Task: estimate the r²SCAN result for the Y-Au-Tl compound YAu2Tl [Fm-3m].
Answer: energy of formation -0.62 eV/atom

Task: estimate the PBEsol result for Ba2SrB2O6 [R-3m].
Answer: mean electron mass 0.52 m_e

Q: What does SevenNet-0 (machine-learned potential) give for the scandium tantalum oxide ScTaO4 [C2/c]?
A: The volume is 11.4 Å³/atom.

Task: estimate the WC result for the sodium aluminum bismuth oxide NaAl2BiO6 [R3] (in the NaTi2BiO6 lattice).
Answer: calculated smallest direct gap 0.638 eV

Q: What does PBEsol+D3(BJ) give for ordered Lu2Te1.5S1.5 [Pm]?
A: The hole mass (harmonic mean over directions) is 0.315 m_e.

Task: estimate the MACE-MPA-0+D3(BJ) (machine-learned potential) result for Li4Sn2Se3STe2 [P1] (remark: without LO-TO splitting).
Answer: top optical phonon 404 cm-1

Task: estimate the HSE06 result for the Zr-Cu-Al compound ZrCuAl [Imma].
Answer: volume 16.4 Å³/atom

Task: estimate the PET-MAD-S 1.6 (machine-learned potential) result for the vanadium zinc copper carbide V4ZnCuC2 [P-6m2].
Answer: energy of formation -0.38 eV/atom

Q: What does r²SCAN give for Al5P2AsSb2 [R3m]?
A: The lowest optical phonon at the zone centre (negative if imaginary) is 45.15 cm⁻¹.

Q: What does SG4 give for the Zr-Ag-Zn compound Zr2AgZn6 [P6/mmm] (remark: without LO-TO splitting)?
A: The top optical phonon is 237 cm-1.

Q: What does DD-r2SCANH+SOC give for the calcium tin lead telluride Ca3Sn2PbTe6 [C2/m] ((001) biaxial strain, ε = -0.5%)?
A: The calculated smallest direct gap is 0.173 eV.

Task: estimate the vdW-DF-C09 result for the Ti-Ir compound TiIr [Cmmm] ((001) biaxial strain, ε = -1.5%).
Answer: calculated band gap 0.00 eV
As measured, unstrained TiIr (phase not stated) has a band gap of 0 eV (a metal, no gap).

Task: estimate the rVV10 result for BSeCl [Amm2] (-1% [010] uniaxial strain).
Answer: lowest optical phonon at the zone centre (negative if imaginary) 75.33 cm⁻¹

Task: estimate the PET-OMAD-S (machine-learned potential) result for the indium arsenide InAs [P63/mmc].
Answer: highest zone-centre vibration of the computed cell 164.0 cm⁻¹

Task: estimate the rigid-ion Morse (force field) result for the lithium tin oxide Li2SnO3 [Cmmm].
Answer: lowest optical phonon at the zone centre (negative if imaginary) 178.0 cm⁻¹

Q: What does PBEsol give for the cobalt hafnium silicide Co2HfSi2 [I4/mmm] (pressure: 6 GPa)?
A: The density of states within about 0.2 eV of the Fermi level is 0.476 states/eV per atom, the shear modulus (Hill average) is 124.5 GPa, the Young's modulus (Hill average) is 316.9 GPa, the elastic constant C11 is 360.4 GPa, the elastic constant C12 is 165.9 GPa and the elastic constant C13 is 162.0 GPa.

Q: What does GW (G0W0 from HSE06) give for BaPbBiTaO6 [Cm]?
A: The calculated smallest direct gap is 3.374 eV.

Task: estimate the r²SCAN result for ordered Ga0.4Al0.6N [R3m].
Answer: volume 10.8 Å³/atom

Q: What does HSE06 give for ordered Cd0.4Zn0.6Te [I-4m2] (shear strain of +2.4% between the [100] and [001] directions) (remark: without LO-TO splitting)?
A: The top optical phonon is 191 cm-1.

Task: estimate the r²SCAN result for the copper thallium oxide CuTlO2 [R-3m].
Answer: calculated band gap 0.00 eV

Q: What does DD-RSH-CAM give for the barium lead telluride Ba4PbTe5 [I4/mmm]?
A: The calculated band gap is 2.07 eV.

Task: estimate the LDA result for the rubidium lithium magnesium oxide RbLiMg3O4 [Cm] (remark: doubtful: it includes the strain energy of another functional's geometry).
Answer: energy of formation -2.57 eV/atom

Task: estimate the r²SCAN result for ordered Ba0.5Ca0.5Se3 [Amm2] (remark: doubtful: the gap is so narrow that the bands may be inverted).
Answer: mean electron mass 0.20 m_e

Task: estimate the PBEsol+SOC result for PdMnO2 [R-3m].
Answer: calculated band gap 0.00 eV

Task: estimate the BEEF-vdW result for Mg5SSe4 [I4/mmm].
Answer: calculated smallest direct gap 2.189 eV

Q: What does r²SCAN give for the yttrium indium oxide YInO3 [Pnma] ((010) biaxial strain, ε = -1.6%)?
A: The static permittivity is 21.6.
Experiment gives unstrained YInO3 (P63cm) a static permittivity of 10 (295 K, impedance spectroscopy).

Q: What does HSE06 give for CdPt5P [P4/mmm]?
A: The volume is 15.6 Å³/atom.

Task: estimate the PBEsol result for Sc3PS2 [C2/m].
Answer: volume 17.4 Å³/atom

Q: What does SevenNet-0 (machine-learned potential) give for the zirconium zinc silicide Zr2Zn3Si [Pmm2]?
A: The shear modulus (Hill average) is 32.93 GPa, the Young's modulus (Hill average) is 89.75 GPa, the Poisson's ratio (Hill average) is 0.363, the longitudinal speed of sound in a polycrystal is 4.848 km/s, the transverse speed of sound in a polycrystal is 2.249 km/s and the elastic Debye temperature is 291.6 K.

Q: What does rVV10 give for WSCl4 [P-1] (at 1.5 GPa)?
A: The volume is 23.7 Å³/atom.
As measured, WSCl4 (P-1) at ambient pressure has a volume of 26.27 Å³/atom (diffraction).

Q: What does r²SCAN give for half-Heusler LiInGe?
A: The volume is 21.0 Å³/atom.

Q: What does r²SCAN give for CsAg2F3 [Immm]?
A: The energy of formation is -1.72 eV/atom.